cubic CaSnO3 / MACE-MPA-0 (machine-learned potential) / volume 13 A^3/atom [measured: volume = 10.97 Å³/atom (diffraction)]
Mn (Im-3m, No. 229) / PBEsol (remark: not the ground state) / volume 11 A^3/atom [measured: Mn (I-43m): volume = 12.20 Å³/atom (diffraction)]
PtS2 (P-3m1, No. 164), -0.8% biaxial strain in the (0001) plane / GFN1-xTB (tight binding) / volume 16 A^3/atom [measured: unstrained PtS2 (P-3m1): volume = 18.26 Å³/atom (diffraction)]
Si / r2SCAN / volume 20 A^3/atom [measured: volume = 20.02 Å³/atom (298 K, diffraction)]
GeSiO4 (C2), +2% biaxial strain in the (010) plane / MACE-MPA-0 (machine-learned potential) / volume 17 A^3/atom
SbNbCl4I4 (Pmmm, No. 47) / PBE+D3(BJ) / volume 31 A^3/atom
Tb2Fe3GaSn4 (Cmc21, No. 36) / PBE / volume 20 A^3/atom
HfW2VN2 (P4mm), at 8 GPa / LDA / volume 11 A^3/atom
ordered Si0.25Ge0.75O2 (C2, No. 5), -2% uniaxial strain along [010] / PET-OMAD-S (machine-learned potential) / volume 14 A^3/atom
α-LiFeO2-type LiInO2, -1.2% biaxial strain in the (001) plane / PBE+D3 / volume 11 A^3/atom
Au2In3Sb (R3m, No. 160) / PET-OMAD-S (machine-learned potential) / volume 24 A^3/atom
BaSc2ZrS4 (C2/m, No. 12) / MACE-MPA-0 (machine-learned potential) / volume 22 A^3/atom
ScGaMgO4 (R3m, No. 160) / PET-MAD-S 1.6 (machine-learned potential) / volume 11 A^3/atom
Si5Ge3Sn2 (R3m), at 1 GPa / LDA / volume 22 A^3/atom
Ni2PdSn (Fm-3m, No. 225) / rSCAN / volume 14 A^3/atom
PdNi3Si4 (Pm, No. 6), +2.4% uniaxial strain along [001] / GFN1-xTB (tight binding) (remark: doubtful: it relaxed to a cell whose proportions differ from the given one's by over 8%) / volume 14 A^3/atom